Calculated properties

Compound & Symmetry & System & Functional & Remark & Volume [Å³ per atom] & observed \\
\hline
ZnGe3C2 & P3m1 & - & SG4 & - & 15.1 & - \\
CsCdN₃O₆ & R3, No. 146 & - & GGA-PBEsol & - & 14.6 & volume = 14.77 Å³/atom (diffraction) \\
Sc3NiZn2 & P-3m1 & - & MS-B86bl & - & 17.8 & - \\
Hf4Se5S3 & Pm & Pm order with 46% unlike pairs & HSE06+D3 & - & 24.9 & - \\
BeCu3S4 & P-43m & - & N12 & - & 16.1 & - \\
Mn6ZnSnN2 & P4/mmm & +1% uniaxial strain along [100] & r²SCAN & - & 13.1 & - \\
Ca₃Ag₄In₂ & C2/m, No. 12 & under uniaxial strain of -1.2% in the [100] direction & SevenNet-l3i5 (machine-learned potential) & - & 24.8 & - \\
Fe₅CoRh₂ & I4/mmm, No. 139 & - & CHGNet 0.3.0 (machine-learned potential) & - & 12.6 & - \\
PdNi₂ & P3̄m1, No. 164 & - & MEAM (force field) & - & 12.5 & - \\
Al8As3Sb5 & R3m & at 4 GPa & HSE & - & 25.4 & - \\
Ti6CoPd & I4/mmm & - & r²SCAN & - & 15.6 & - \\
Sr₄Ni₃As & Pmm2, No. 25 & - & r²SCAN+rVV10 & - & 25.9 & - \\
Nb₄V₂Mo₃ & P3̄m1, No. 164 & biaxial ε_∥ = -1%, (0001) plane & SevenNet-l3i5 (machine-learned potential) & - & 16.3 & - \\
ZrSe₂O₆ & P3̄m1, No. 164 & biaxial ε_∥ = -1.5%, (0001) plane & HSE06+D3 & doubtful: it relaxed to a cell whose proportions differ from the given one's by over 8% & 17.0 & - \\
B2 ruthenium monosilicide & - & - & r²SCAN & - & 12.4 & - \\
carbon bisulfide & Cmce, No. 64 & at p = 4 GPa & r²SCAN+D4 & - & 19.9 & - \\